Task: estimate the HSE result for monoclinic Y3AsS [P2_1/m].
Answer: volume 25 Å^3/atom

Q: What does Stillinger-Weber (force field) give for trigonal CdHgSTe [P3m1] (+0.5% biaxial strain in the (11-20) plane)?
A: The volume is 29 Å^3/atom.

Q: What does rev-vdW-DF2 give for trigonal Ta2GeSeTe [P3m1]?
A: The volume is 22 Å^3/atom.

Q: What does PET-MAD-S 1.6 (machine-learned potential) give for MoCo2Ti [I-4m2] (at 10 GPa)?
A: The volume is 12 Å^3/atom.

Q: What does PET-MAD-S 1.6 (machine-learned potential) give for CuGaSeS [P-4]?
A: The volume is 20 Å^3/atom.

Task: estimate the DFT-LDA result for cubic spinel Ge2SiN4.
Answer: volume 9 Å^3/atom

Q: What does GGA-PBEsol give for monoclinic CaMgZn2Se4 [Pm]?
A: The volume is 25 Å^3/atom.

Q: What does MS0 give for orthorhombic MoSi2 [Pnma]?
A: The volume is 14 Å^3/atom.
Experimentally, MoSi2 (I4/mmm) has a volume of 13.42 Å³/atom (diffraction).

Q: What does GGA-PBEsol give for WZr2Mo2C5 [R3m]?
A: The volume is 11 Å^3/atom.

Q: What does HSE give for CaGe2O5 [P-1] (at 3 GPa)?
A: The volume is 11 Å^3/atom.
When CaGe2O5 (P-1) at ambient pressure is measured, the volume is 11.35 Å³/atom (diffraction).

Q: What does r²SCAN give for Pt?
A: The volume is 15 Å^3/atom.
Experiment gives Pt (Fm-3m) a volume of 15.09 Å³/atom (diffraction).

Q: What does vdW-DF-C09 give for LaTlSeTe [P-6m2]?
A: The volume is 34 Å^3/atom.